Simulation summary

Q: What does SCAN give for C15 W2Hf (+3% uniaxial strain along [111])?
A: The density of states within about 0.2 eV of the Fermi level is 0.417 states/eV per atom.

Q: What does r²SCAN give for L10 FeNi (remark: doubtful: it includes the strain energy of another functional's geometry)?
A: The formation energy is -0.10 eV per atom.

Q: What does HSE06@PBE give for B2 potassium iodide?
A: The calculated band gap is 4.12 eV.
Experiment gives KI (Fm-3m) a band gap of 6.3 eV.

Task: estimate the GW (G0W0@PBEsol) result for AlGaAs2 (space group P3m1).
Answer: calculated band gap 1.48 eV

Q: What does GGA-PBEsol give for Mn3PtZn4 (space group Cmmm) (no spin)?
A: The lattice constant a is 7.773 Å, the lattice constant b is 7.207 Å, the lattice constant c is 3.573 Å, the density is 10.31 g/cm³ and the mean distance to the nearest neighbour is 2.456 Å.

Task: estimate the GGA-PBEsol result for Ti5Lu (space group P6/mmm).
Answer: formation energy 0.25 eV per atom

Q: What does GGA-PBE give for a sheet of Bi2S3 (+3.6% biaxial strain in its plane)?
A: The calculated smallest direct gap is 1.293 eV.

Task: estimate the LDA result for Mo3WTe8 (space group Pmm2) (remark: doubtful).
Answer: electron effective mass 0.49 electron masses

Task: estimate the LAK result for Co3NiSi8 (space group Pm-3m).
Answer: formation energy -0.21 eV per atom

Task: estimate the GGA-PBEsol result for orthorhombic zinc germanium nitride (space group Pna21) (+1.5% biaxial strain in the (001) plane).
Answer: calculated band gap 1.70 eV
Measurements on unstrained ZnGeN2 (orthorhombic, Pna21) find a band gap of 3.3 eV (direct).

Task: estimate the r²SCAN result for Al2InAs3 (space group Imm2).
Answer: shear modulus (Hill average) 38.99 GPa and Young's modulus (Hill average) 98.55 GPa

Task: estimate the r²SCAN result for a freestanding sheet of MoPtSe4.
Answer: work function 4.89 eV

Task: estimate the LDA result for Zn2SeTe (space group P3m1) (+4.5% shear strain between [11-20] and [1-100]) (remark: doubtful: it includes the strain energy of another functional's geometry).
Answer: energy relative to the unstrained cell 3.931 meV/atom

Task: estimate the WC result for inverse Heusler CoMn2Si.
Answer: magnetic moment 0.75 μB per atom

Task: estimate the r2SCAN+rVV10 result for Ag2ReCl6 (space group R-3) (remark: not the ground state).
Answer: volume 22.5 Å³ per atom
In experiments on it, the volume is 23.19 Å³/atom (293 K, diffraction).

Task: estimate the MS2 result for 2H-lead(II) iodide (space group P-3m1) (-1.2% biaxial strain in the (0001) plane).
Answer: electron effective mass 0.34 electron masses